Formula	Symmetry	Case	Functional	Remark	Result	measured
MnPt5P	P4/mmm	neutral N interstitial, 28-atom cell	LAK	-	N(E) within ~0.4 eV of E_F 0.350 states/eV per atom; spin polarisation of the electronic states near the Fermi level 5.29 %; total spin magnetic moment of the cell 18.58 μB; maximum site-projected spin moment 4.179 μB	-
IrAl3	P42/mnm	(100) surface, 6.5 Å thin film	r2SCAN+D3(BJ)	-	surface energy σ 2.2 J m⁻²	-
CaAl2Te4	Cccm	selenium at the tellurium position (SeTe) (site 2 of 2), 1 of 16 replaced	HSE	doubtful: it includes the strain energy of another functional's geometry	substitution energy E_sub -0.7 eV	-
LaSc3O6	R3	-	r2SCAN-L	doubtful: the cell isn't fully relaxed	m_e* 3.76 mₑ	-
TiAl3-type Pd3In	-	silver at the palladium position (AgPd) (site 1 of 2), 1 of 24 replaced	r2SCAN+rVV10	-	substitution energy E_sub 0.2 eV	-
palmierite-type Ba3Nb2O8	R-3m	Ta substituting for Nb, 1 in 4	r2SCAN+D3(BJ)	-	substitution energy E_sub -0.5 eV	-
NbCr2Se6	C2/m	neutral boron interstitial defect (B_{i}), supercell of 27 atoms	r2SCAN+rVV10	-	N(E) within ~0.4 eV of E_F 0.322 states/eV per atom; spin polarisation of the electronic states near the Fermi level 51.87 %; total spin magnetic moment of the cell 16.14 μB; maximum site-projected spin moment 2.943 μB	-
BaMoSbO6	P312	neutral O interstitial, 27-atom cell, from the pure elements	SCAN+rVV10	doubtful: it includes the strain energy of another functional's geometry	E_f -0.9 eV	-
GdTiO3	Pnma	(001) surface, 8.0 Å thin film	GGA-PBEsol	-	N(E) within ~0.2 eV of E_F 0.809 states/eV per atom; spin polarisation of the electronic states near the Fermi level -70.11 %; maximum site-projected spin moment 6.829 μB	-
SrHOCl	P63mc	tellurium at the chlorine position (TeCl), 1 of 8 replaced	TPSS	-	total spin magnetic moment of the cell 1 μB; maximum site-projected spin moment 0.417 μB	-
Ca3Mg2Al	P4/mmm	-	HSE	-	calculated band gap E_g 0.0 eV	-
K3H2F	Immm	-	PBEsol+D3(BJ)	-	calculated direct gap E_g,dir 3.880 eV	-
Ga6AlN3P4	R3m	-	GGA-PBEsol	-	calculated energy gap between occupied and unoccupied states 0.000 eV	-
K2LiSb	Cmcm	neutral K vacancy, 32-atom cell	DD-r2SCANH	-	calculated largest E_g near the Fermi energy 1.266 eV; maximum site-projected spin moment 0.183 μB	-
orthorhombic copper metagermanate	Pmma	phosphorus at the oxygen position (PO) (3-fold site), 1 of 24 replaced	HSEsol	not the ground state; doubtful	calculated largest E_g near the Fermi energy 1.205 eV; calculated energy gap between occupied and unoccupied states 1.205 eV; total spin magnetic moment of the cell 5 μB	undoped CuGeO3 (Pmma): optical gap = 3.5 eV (roughly, at an unstated temperature, from the absorption edge)
In2Ga4AlAs7	R3m	neutral aluminum-on-gallium antisite defect (AlGa) (site 1 of 4), supercell of 56 atoms	HSE	-	calculated largest E_g near the Fermi energy 0.715 eV; calculated energy gap between occupied and unoccupied states 0.715 eV	-